Computed values

r2SCAN meta-GGA gives ScGa₂ (space group No. 191) a formation energy from the elements of -0.61 eV/atom.
fully quasi-harmonic phonons in HSE06 (with r²SCAN's k-mesh correction) predicts that YP₅ (space group No. 11) has an average linear thermal expansion coefficient at room temperature (HSE06, full QHA) of 5.9 10⁻⁶/K.
DD-r²SCANH with spin-orbit coupling predicts that CaBi2Nb2O9 (space group Cmc21) has an E_g^dir − E_g (DD-r2SCANH) of 0.00 eV.
r²SCAN+rVV10 predicts that the (210) face of NaCl-type InAs has a surface energy of 0.68 J/m^2. Experiment gives InAs (F-43m) a surface energy of 0.43 J/m² (single crystal, (110) face, indentation).
HSE06 hybrid DFT gives Zn₈Te₇Se (space group No. 216) a hole Fermi surface complexity factor (HSE06) of 2.0, a HSE06 hole effective mass along the lightest direction of 0.47 mₑ, a HSE06 hole effective mass along the heaviest direction of 0.47 mₑ, a minimum vertical separation between the two highest valence bands near the VBM (HSE06) of 0.00 eV, an assured hole complexity factor calculated with the HSE06 hybrid functional of 2.0 and an assured HSE06 hole DOS effective mass of 0.74 mₑ.
r2SCAN meta-GGA predicts that Fe2TiSi (space group Fm-3m) has a mass per unit volume of 6.93 g/cc, an energy relative to competing phases of -37 meV atom⁻¹ and a crystal binding energy relative to isolated atoms of 5.20 eV/atom.
rev-vdW-DF2 predicts that Ge3AsP2 (space group C2/m) has a formation energy from the elements of -0.02 eV/atom.
r²SCAN+D4 gives NbSeS (space group P-3m1) a K_0 of 44 GPa.
r2SCAN meta-GGA gives SrRhO₃ (space group No. 140) a total magnetic moment per atom of 0.20 μB/atom.
r2SCAN meta-GGA gives YFe₂ (space group No. 194) a V/N of 16.9 Å^3/atom.
the study of a defect in HSE06 (with r²SCAN's lattice and size correction) gives Cr on Ca's site in Ca2Ge7O16 (space group P-4b2) a donor level below the CBM (HSE06) of 2.36 eV and a HSE06 depth of the defect's deepest level from the nearer band edge of 2.36 eV.
r²SCAN+rVV10 gives tetragonal Nb₅Ge₃ a formation energy from the elements of -0.58 eV/atom.
the study of a defect (r²SCAN, against HSE06's band edges) gives zinc incorporated on the gallium sublattice (Zn_Ga) in CuBe₂GaTe₄ (space group No. 121) a formation energy of the defect with the Fermi level at mid-gap, under growth conditions that favour it of -0.13 eV.
HSE06 with spin-orbit coupling gives LuInO₃ (space group No. 185) a ΔE_g (smallest vertical gap minus band gap, HSE06 with SOC) of 0.16 eV and a spin–orbit lowering of the HSE06 gap E_g of 0.01 eV.
r²SCAN+rVV10 gives CuAlTeS (space group No. 24) a K_0 of 70 GPa.
r2SCAN meta-GGA gives B2 TiCo a mass per unit volume of 6.65 g/cc, an energy relative to competing phases of -82 meV atom⁻¹, a crystal binding energy relative to isolated atoms of 5.10 eV/atom and a density of states at the Fermi energy of 0.57 per eV per atom.
r²SCAN+rVV10 predicts that alpha-BaZn₂As₂ has a V/N of 22.8 Å^3/atom. As measured, it has a volume of 23.19 Å³/atom (diffraction).
HSE06 hybrid DFT gives δ′-SrSiO₃ a calculated E_g^dir of 6.53 eV and a calculated SOC-corrected band gap of 6.51 eV.
HSE06 hybrid DFT predicts that Cd(IO₃)F (space group No. 19) (remark: without LO-TO splitting) has a highest-frequency Γ mode without LO–TO splitting of 837 cm^-1.
a hydrogen-like model (on r²SCAN's band mass) predicts that silicon incorporated on the bismuth sublattice (Si_Bi) in Bi₂O₂Se (space group No. 139) (remark: a hydrogen-like estimate) has a donor level below the CBM (HSE06) of 0.00 eV and a HSE06 depth of the defect's deepest level from the nearer band edge of 0.00 eV.
r2SCAN meta-GGA predicts that the (11-20) surface of Zn4Se3S (space group R3m) has a surface energy of 0.43 J/m^2.
r²SCAN+rVV10, against HSE06's band edges predicts that Si on Se's site in Zn3TeSe2 (space group Cc) has a defect donor level below the conduction band edge of 2.00 eV, an acceptor ionization energy of 0.92 eV, a depth of the deepest CTL from the closest band edge of 0.92 eV, a defect-related photoluminescence (PL) peak energy of 1.15 eV and a classical carrier capture barrier ΔE_b of 1.63 eV.
r2SCAN meta-GGA gives Zr₁₆PdAs₁₅ (space group No. 229) a shear modulus of 67 GPa and a modulus of elasticity in tension of 170 GPa.
r²SCAN+rVV10 predicts that CsCl-type CaPd has a formation energy from the elements of -0.64 eV/atom.
r2SCAN meta-GGA predicts that NbNiB₃ (space group No. 63) (remark: the magnetic order is undecided) has a maximum atomic magnetic moment μ_max of 0.16 μ_B, a magnetization of 0.05 T and an energetic preference for ferromagnetism over the lowest-lying alternative ordering of 3 meV per magnetic atom.
r2SCAN meta-GGA gives a dilute Ni solute in HfTi2C3 (space group Immm) a solution energy of Ni on the C site of 2.13 eV, an enthalpy of solution of Ni substituting for C at the solubility limit of 2.41 eV and a volume change per Ni atom substituting for C of 8.7 Å3.
G0W0 with spin-orbit coupling gives Zn₂TaN₃ (space group No. 36) a calculated E_g of 3.60 eV. Measurements on Zn2TaN3 (alloy, P63mc) find a band gap of 2.4 eV (film, UV-Vis absorption).
GW (G₀W₀@r²SCAN) gives BiScO₃ (space group No. 161) (start: r²SCAN) a calculated E_g of 4.57 eV.
r2SCAN meta-GGA predicts that Na₂BeSiO₄ (space group No. 14) has a K_0 of 94 GPa.
r²SCAN+rVV10 predicts that Ba₃Mn₂O₈ (space group No. 166) has a mass per unit volume of 5.43 g/cc, an energy relative to competing phases of -45 meV atom⁻¹ and a crystal binding energy relative to isolated atoms of 5.42 eV/atom. When Ba3Mn2O8 (R-3m) is measured, the density is 5.25 g/cm³.
r²SCAN+DMFT at 600 K with a fixed double counting, paramagnetic gives Fe₆GaB₂ (space group No. 71) (double counting: fixed, kelvin: 600) a gap in the paramagnetic DMFT spectral function of 0.0 eV.
r2SCAN meta-GGA predicts that Li4Ba3Bi4 (space group Immm) has an elongation of the crystal's equilibrium form of 1.03, a Wulff shape flatness of 1.109, a relative area of the most exposed facet family in the Wulff construction of 32 %, a Wulff-shape surface energy Σγ_hkl A_hkl/ΣA_hkl of 0.53 J/m^2, a ΔE_f (5 nm particle) of -0.820 eV/atom and an equilibrium crystal shape (ECS) sphericity Ψ of 0.95.